Computed values

Calculations on CaMg2As2 (P-3m1) (+1.5% biaxial strain in the (0001) plane, other dimensions held) with HSE06@PBE yield a computed direct band gap of 2.176 eV.

With LDA (VWN), we obtain for diamond (carbon) (at a pressure of 12 GPa) a computed direct band gap of 5.644 eV. In experiments on C (Fd-3m) at ambient pressure, the smallest direct gap is 7.3 eV (ultraviolet reflectance with Kramers-Kronig analysis).